crystal & space group & case & method & remark & result & expt. \\
\hline
Rh$_{5}$Sb$_{3}$ & Cmmm & - & PET-OMat-S (machine-learned potential) & - & volume 17 A^3/atom & - \\
Mo$_{2}$Al & I4/mcm & - & DFT (r2SCAN) & - & out-of-plane (c-axis) ρλ product 7.777 10⁻¹⁶ Ω m² & - \\
Bi$_{2}$AsS$_{2}$ & C2/m & - & hybrid DFT (HSE06) & - & calculated E$_{gap}$ 0.8 eV & - \\
t-hafnia & - & - & DFT-PBEsol & - & volume 11 A^3/atom & HfO2 (P21/c): volume = 11.53 Å³/atom (diffraction) \\
VWIrCu & Pmmm & - & DFT (r2SCAN) & - & mass density 14.97 g/cc; mean nearest-neighbour distance 2.639 angstrom; unit-cell edge length a 3.712 angstrom; b lattice parameter 3.752 angstrom; length of lattice vector c 3.906 angstrom; mean distance d$_{avg}$ of the 12 nearest atoms from the Cu site 2.680 angstrom & - \\
Zr$_{2}$Al & I4/mmm & - & DFT (LDA) & - & volume 20 A^3/atom & - \\
Sr$_{4}$NiPtZn$_{2}$N$_{2}$ & I4/mmm & - & hybrid DFT (HSE06) & - & volume 22 A^3/atom & - \\
ZrTi3Ta4Si4 & I4mm & - & DFT (r2SCAN) & - & volume 17 A^3/atom & - \\
Ca$_{2}$Rh$_{2}$Zn & Immm & - & hybrid DFT (HSE06) & without LO-TO splitting & highest phonon wavenumber at q = 0 (without LO–TO splitting) 230 1/cm & - \\
Sr6InGa2Si3 & C2 & - & MACE-MPA-0 (machine-learned potential) & - & volume 30 A^3/atom & - \\
InTaSe$_{4}$ & P2/c & - & r²SCAN+D3(BJ)-ATM & - & N(E) within ~0.4 eV of E$_{F}$ 0.126 states/eV per atom & - \\
ordered Mg$_{0.5}$Cd$_{0.5}$Te & R3m & -2% uniaxial strain along [0001] & BEEF-vdW & - & calculated direct band gap 1.230 eV & - \\